| Crystal | Space group | Case | Method | Remark | Result | observed |
|---|---|---|---|---|---|---|
| rhombohedral lutetium sesquitelluride (Lu2Te3) | R-3 | zirconium replacing lutetium (site 2 of 3), substitution level 1/12 | hybrid DFT (HSE06) | - | calculated largest energy gap near the Fermi level 0.836 eV; calculated HOMO-LUMO energy gap ΔE_HL 0.000 eV | - |
| Ca2MgSe3 | Immm | P substituting for Se (site 2 of 2), 1 in 15 | hybrid DFT (HSE06) | - | calculated largest energy gap near the Fermi level 2.878 eV; calculated HOMO-LUMO energy gap ΔE_HL 0.000 eV | - |
| HfZrS2Se2 | P21/m | neutral Zr-on-Hf antisite, 24-atom cell | LAK | - | calculated largest energy gap near the Fermi level 1.111 eV; calculated HOMO-LUMO energy gap ΔE_HL 1.111 eV | - |
| rhombohedral cadmium carbodiimide (CdCN2) | R-3m | zinc replacing cadmium, substitution level 1/8 | r²SCANh | - | calculated largest energy gap near the Fermi level 3.329 eV; calculated HOMO-LUMO energy gap ΔE_HL 3.329 eV | - |
| tetragonal lanthanum orthovanadate | I4_1/amd | palladium replacing vanadium, substitution level 1/6 | mBEEF | - | calculated largest energy gap near the Fermi level 1.186 eV; calculated HOMO-LUMO energy gap ΔE_HL 0.877 eV | LaVO4 (P21/c): optical gap = 3.4 eV (roughly, from a Tauc plot that assumes an indirect gap, at room temperature, by diffuse reflectance, on a polycrystal) |
| rhombohedral Ca2SCl2 | R-3m | oxygen replacing sulfur, substitution level 1/7 | HSE06+D3(BJ) | - | calculated largest energy gap near the Fermi level 4.973 eV; calculated HOMO-LUMO energy gap ΔE_HL 4.973 eV | - |
| rhombohedral strontium bismuth selenide (Sr3Bi2Se6) | R-3m | - | HSE06+D3(BJ) | - | calculated largest energy gap near the Fermi level 1.165 eV; calculated HOMO-LUMO energy gap ΔE_HL 1.165 eV | - |
| monoclinic zirconium titanium tin sulfide (ZrTi2SnS8) | P2/m | - | N12-SX | - | calculated largest energy gap near the Fermi level 0.758 eV; calculated HOMO-LUMO energy gap ΔE_HL 0.758 eV | - |
| trigonal scandium aluminum nitride (ScAl5N6) | P31m | neutral aluminum vacancy defect (site 2 of 2), calculated in a cell of 36 atoms | hybrid DFT (HSE06) | - | calculated largest energy gap near the Fermi level 2.763 eV; calculated HOMO-LUMO energy gap ΔE_HL 1.395 eV; total spin magnetic moment of the cell 3 Bohr magnetons; maximum local spin moment 0.594 Bohr magnetons | - |
| rhombohedral AcKSeTe | R3m | neutral actinium-on-potassium antisite defect, calculated in a cell of 28 atoms | hybrid DFT (HSE06) | - | calculated largest energy gap near the Fermi level 2.065 eV; total spin magnetic moment of the cell 2 Bohr magnetons; maximum local spin moment 0.171 Bohr magnetons | - |
| SrBi2O4 | C2/m | - | M08-HX | - | calculated largest energy gap near the Fermi level 6.442 eV; calculated HOMO-LUMO energy gap ΔE_HL 6.442 eV | - |
| monoclinic ordered Hg0.25Zn0.75S | Pm | - | PBEsol+D3(BJ) | - | calculated largest energy gap near the Fermi level 1.237 eV; calculated HOMO-LUMO energy gap ΔE_HL 1.237 eV | - |
| FrZnAs | P63/mmc | Cd substituting for Zn, 1 in 8 | DFT (r2SCAN) | - | calculated largest energy gap near the Fermi level 0.290 eV; calculated HOMO-LUMO energy gap ΔE_HL 0.290 eV | - |
| monoclinic Zn4Mg2S3Se3 | Cm | neutral zinc vacancy defect (site 4 of 4), calculated in a cell of 24 atoms | DD-r²SCANH | doubtful: the moment doesn't fit the electron count, so bands are partly filled on this k-mesh | calculated largest energy gap near the Fermi level 2.581 eV; calculated HOMO-LUMO energy gap ΔE_HL 0.000 eV; total spin magnetic moment of the cell 1.001 Bohr magnetons; maximum local spin moment 0.231 Bohr magnetons | - |
| monoclinic indium gallium aluminum arsenide (In3Ga2AlAs6) | P2 | - | hybrid DFT (HSE06) | - | calculated largest energy gap near the Fermi level 0.905 eV; calculated HOMO-LUMO energy gap ΔE_HL 0.905 eV | - |
| ordered chalcopyrite zinc tin diphosphide | - | ruthenium replacing zinc, substitution level 1/8 | hybrid DFT (HSE06) | - | calculated largest energy gap near the Fermi level 0.633 eV; calculated HOMO-LUMO energy gap ΔE_HL 0.000 eV | undoped ZnSnP2 (I-42d): band gap = 1.66 eV |
| hexagonal beryllia (BeO) | P6_3/m | neutral hydrogen interstitial, calculated in a cell of 36 atoms | DFT (r2SCAN) | - | calculated largest energy gap near the Fermi level 3.688 eV; calculated HOMO-LUMO energy gap ΔE_HL 3.688 eV | undoped BeO (P63mc): band gap = 10.4 eV |
| triclinic cesium manganese tin telluride (Cs2MnSnTe4) | P-1 | bismuth replacing manganese, substitution level 1/4 | hybrid DFT (HSE06) | doubtful: the moment doesn't fit the electron count, so bands are partly filled on this k-mesh | calculated largest energy gap near the Fermi level 1.237 eV; calculated HOMO-LUMO energy gap ΔE_HL 0.000 eV; total spin magnetic moment of the cell 15 Bohr magnetons; maximum local spin moment 4.618 Bohr magnetons | - |
| orthorhombic calcium vanadium nitride (Ca3VN3) | Cmcm | tin replacing vanadium, substitution level 1/4 | TM | - | calculated largest energy gap near the Fermi level 0.420 eV; calculated HOMO-LUMO energy gap ΔE_HL 0.041 eV | - |
| β-lead monoxide | Pbcm | hafnium replacing lead, substitution level 1/16 | sX-LDA | - | calculated largest energy gap near the Fermi level 1.889 eV; calculated HOMO-LUMO energy gap ΔE_HL 0.518 eV | undoped PbO (β-PbO massicot, orthorhombic, Pbcm): band gap = 2.7 eV |
| triclinic GaInZnSe3Te | P1 | neutral selenium self-interstitial, calculated in a cell of 35 atoms | r²SCAN+D4 | - | calculated largest energy gap near the Fermi level 1.424 eV; calculated HOMO-LUMO energy gap ΔE_HL 1.424 eV | - |
| triclinic Zn2Cd5STe6 | P1 | neutral sulfur self-interstitial, calculated in a cell of 28 atoms | DD-RSH-CAM | - | calculated largest energy gap near the Fermi level 1.482 eV; calculated HOMO-LUMO energy gap ΔE_HL 1.482 eV | - |
| CsCl2 | I4/mmm | neutral H interstitial, 30-atom cell | B1WC | - | calculated largest energy gap near the Fermi level 3.477 eV; calculated HOMO-LUMO energy gap ΔE_HL 3.477 eV; total spin magnetic moment of the cell 1 Bohr magnetons | - |
| ZrTi2SiO8 | Cmmm | neutral Si vacancy, 48-atom cell | hybrid DFT (HSE06) | doubtful: the moment doesn't fit the electron count, so bands are partly filled on this k-mesh | calculated largest energy gap near the Fermi level 2.379 eV; calculated HOMO-LUMO energy gap ΔE_HL 0.000 eV; total spin magnetic moment of the cell 2.246 Bohr magnetons; maximum local spin moment 0.503 Bohr magnetons | - |
| rhombohedral potassium niobium oxide | - | - | DD-r²SCANH | - | calculated largest energy gap near the Fermi level 3.963 eV; calculated HOMO-LUMO energy gap ΔE_HL 3.963 eV | - |
| monoclinic lutetium vanadate (LuVO4) | C2/c | rhodium replacing vanadium, substitution level 1/4 | B3PW91 | - | calculated largest energy gap near the Fermi level 2.194 eV; calculated HOMO-LUMO energy gap ΔE_HL 2.194 eV | LuVO4 (I41/amd): optical gap = 3.76 eV (at an unstated temperature, by optical absorption, on a single crystal) |
| rhombohedral indium aluminum phosphide (In6AlP7) | R3m | lead replacing indium (site 2 of 6), substitution level 1/18 | BEEF-vdW | - | calculated largest energy gap near the Fermi level 0.453 eV; calculated HOMO-LUMO energy gap ΔE_HL 0.000 eV | - |
| monoclinic Al5Sb3Te3 | Pm | iodine replacing tellurium (2-fold site), substitution level 1/9 | r²SCAN+rVV10 | - | calculated largest energy gap near the Fermi level 1.452 eV; calculated HOMO-LUMO energy gap ΔE_HL 0.000 eV | - |
| monoclinic Zn2SiF8 | C2/m | oxygen replacing fluorine (2-fold site), substitution level 1/24 | DFT (PBEsol) | - | calculated largest energy gap near the Fermi level 3.516 eV; calculated HOMO-LUMO energy gap ΔE_HL 0.385 eV | - |
| hexagonal lanthanum yttriate (LaYO3) | P-6m2 | strontium replacing lanthanum, substitution level 1/6 | WC | - | calculated largest energy gap near the Fermi level 1.976 eV; calculated HOMO-LUMO energy gap ΔE_HL 0.000 eV | - |
| Sr2CaSnTe4 | P2/m | Bi substituting for Sn, 1 in 4 | hybrid DFT (HSE06) | - | calculated largest energy gap near the Fermi level 1.843 eV; calculated HOMO-LUMO energy gap ΔE_HL 0.000 eV | - |
| ferroelectric orthorhombic zirconium oxide | - | - | AM05 | - | calculated largest energy gap near the Fermi level 3.817 eV; calculated HOMO-LUMO energy gap ΔE_HL 3.817 eV | ZrO2 (phase not stated): band gap = 5.68 eV |